Simulation summary

AlLiTe2 [Amm2]; LDA; calculated band gap: 0.00 eV
rock-salt ZrN, +2.25% uniaxial strain parallel to [001]; PET-OMAD-S (machine-learned potential); volume per atom: 12.0 Å³ per atom [experimental value: unstrained ZrN (Fm-3m): volume = 11.99 Å³/atom (diffraction)]
VTaTi2Si8 [C222]; GGA-PBE; E_form: -0.51 eV/atom
GeSi2O6 [C222], at 4 GPa; BLYP; volume per atom: 14.6 Å³ per atom
CuAu-ordered Ga0.5Al0.5As; MACE-MPA-0 (machine-learned potential) (remark: without LO-TO splitting); top zone-centre optical mode: 331 1/cm
ordered KCl0.5Br0.5 [P4/mmm]; r²SCAN; ΔE relative to the C2/m configuration: 4.917 meV atom⁻¹
ordered Sn0.25Ge0.25Si0.5O2 [Pm]; GGA-PBE; directionally averaged hole effective mass (harmonic mean): 1.472 mₑ
Ge2Sc2Te5 [P-3m1], on the lattice of Ge2Ga2Te5; HSE03; calculated band gap: 0.73 eV
CdBaPF [P4/nmm], (001) in-plane biaxial strain of +1.5%; LDA; strain energy per atom: 2.813 meV atom⁻¹; mean in-plane normal stress in the tension-positive convention: 1.510 GPa
Ag2In2Si [Cm], at 4 GPa; LDA; volume per atom: 18.0 Å³ per atom
ordered Cd0.25Zn0.75Te [Cm], (001) in-plane biaxial strain of -0.75%; GGA-PBEsol; directionally averaged hole effective mass (harmonic mean): 0.180 mₑ; strain energy per atom: 0.855 meV atom⁻¹; mean in-plane normal stress in the tension-positive convention: -0.547 GPa
ReSnS4 [P3m1]; LDA; DOS within ~0.2 eV of EF: 0.492 states/eV per atom; spin polarization near the Fermi level: 55.03 %; maximum local spin moment: 0.665 Bohr magnetons
SnZrS4 [P-3m1]; r2SCAN+rVV10; directionally averaged hole effective mass (harmonic mean): 0.769 mₑ
ZrSeTe, sheet, +1% biaxial strain in its plane; LDA; calculated band gap: 0.00 eV
Hf5CrN6 [P4/mmm]; GGA-PBEsol; density ρ: 12.93 g/cc; average distance from each atom to its closest neighbor: 2.167 Å; unit cell dimension a: 3.151 Å; lattice parameter c: 13.30 Å; mean distance between the chromium site and the 6 closest atoms: 2.198 Å
brookite TiO2 [Pbca]; GGA-PBEsol; calculated min. direct gap: 2.283 eV [experimental value: band gap = 3.2 eV (brookite, direct)]